crystal & space group & case & theory & remark & result & lab value \\
\hline
Y4Ir7Ge6 & Im-3m & Sn substituting for Ge, 16.7% Sn & v2-sregTM & - & DOS within ~0.4 eV of E$_F$ 0.368 states/eV per atom & - \\
PdAg8 & I4/mmm & - & r²SCAN & - & DOS within ~0.4 eV of E$_F$ 0.246 states/eV per atom & - \\
Lu$_2$PdCu & Pmc2$_1$, No. 26 & - & rMS-RPBEl & doubtful: it includes the strain energy of another functional's geometry & enthalpy of formation -0.61 eV per atom & - \\
(11$\bar{2}$0)-oriented MgHfAs$_2$ surface & R3m, No. 160 & 3.8 Å thick & GGA-PBEsol & - & surface energy 0.82 J/m2 & - \\
GdFe2B2 & I4/mmm & (100) surface, 3.6 Å film & r²SCAN & - & net magnetization 2.53 Bohr magnetons per atom & - \\
Ca$_3$Pt$_4$Si$_2$ & C2/m, No. 12 & arsenic dopant on a silicon site, sublattice concentration 1/6 & GGA-PBEsol & - & DOS within ~0.4 eV of E$_F$ 0.466 states/eV per atom & - \\
ScPSe & P4/nmm & As substituting for P, 12.5% As & HSE & - & computed widest band gap in the vicinity of the Fermi level 0.402 eV; computed electronic gap between occupied and empty levels 0.402 eV & - \\
Pt$_5$Cu$_7$ & Cmmm, No. 65 & - & MACE-MPA-0 (machine-learned potential) & - & atomic volume 13.7 Å^3/atom & - \\
BiSbSe$_3$ & Pmn2$_1$, No. 31 & two-dimensional (2D) nanosheet, 1-layer-thick film & r²SCAN+D3(BJ) & - & computed minimum vertical band gap 1.258 eV & - \\
FeCo2NiB4 & Pm & - & BEEF-vdW & - & DOS within ~0.4 eV of E$_F$ 0.396 states/eV per atom & - \\
aluminum trichloride & R$\bar{3}$, No. 148 & two-dimensional (2D) nanosheet, layer count 2 & HSE06+D3 & - & computed minimum vertical band gap 7.093 eV & - \\
Mn$_2$CoAl & F$\bar{4}$3m, No. 216 & indium dopant on a cobalt site, sublattice concentration 1/8 & r²SCAN & doubtful & lattice parameter along the a axis 6.001 angstrom; doped-site bond distance d$_{avg}$, averaged over the 8 nearest neighbours 2.825 angstrom; change in average atomic volume 4.795 % & - \\
(110)-oriented TaNb$_3$Ru$_4$ surface & P4/mmm, No. 123 & 4.3 Å thick & GGA-PBEsol & - & surface energy 2.51 J/m2 & - \\
(001)-oriented Ni$_8$ZnSi$_2$ surface & Immm, No. 71 & 15.8 Å thick & r²SCAN & - & DOS within ~0.2 eV of E$_F$ 0.894 states/eV per atom & - \\
PuPt$_2$ & Fd$\bar{3}$m, No. 227 & aluminum dopant on a platinum site, sublattice concentration 1/16 & rVV10 & doubtful: it includes the strain energy of another functional's geometry & substitutional energy -0.72 eV & - \\
Cu$_5$Zn$_4$Sn & P4/mmm, No. 123 & - & r²SCAN & - & DOS within ~0.4 eV of E$_F$ 0.239 states/eV per atom & - \\
chalcopyrite AgAlSe2 & I-42d & - & MACE-MPA-0+D3(BJ) (machine-learned potential) & - & atomic volume 24.3 Å^3/atom & volume = 23.83 Å³/atom (diffraction) \\
La$_3$MnFeSb$_3$O$_{14}$ & R$\bar{3}$m, No. 166 & - & r²SCAN & - & atomic volume 13.3 Å^3/atom & - \\
Al$_4$NAsBiSb & Pm, No. 6 & - & PET-OMAD-S (machine-learned potential) & - & bulk elastic modulus 55 GPa & - \\
Li2Ba2ZrS5 & C2/m & (010) surface, 6.0 Å film & optB88-vdW & - & computed band gap 0.51 eV & - \\
K$_2$MoO$_3$S & C2/m, No. 12 & neutral molybdenum self-interstitial, 28-atom cell, μ$_i$ = μ$_i$(pure element) & r²SCAN & - & defect formation energy 3.87 eV & - \\
In8PAs7 & Cm & Pb substituting for In (site 5 of 8), 1 in 16 & r²SCAN+rVV10 & - & substitutional energy 1.39 eV & - \\
chalcopyrite cadmium tin diarsenide & - & nickel dopant on a tin site, sublattice concentration 1/8 & HSE & - & computed electronic gap between occupied and empty levels 0.000 eV & - \\
Rb2Na2ThO4 & C2/m & Ba substituting for Na, 1 in 6 & PET-OMat-S (machine-learned potential) & - & substitutional energy -0.42 eV & - \\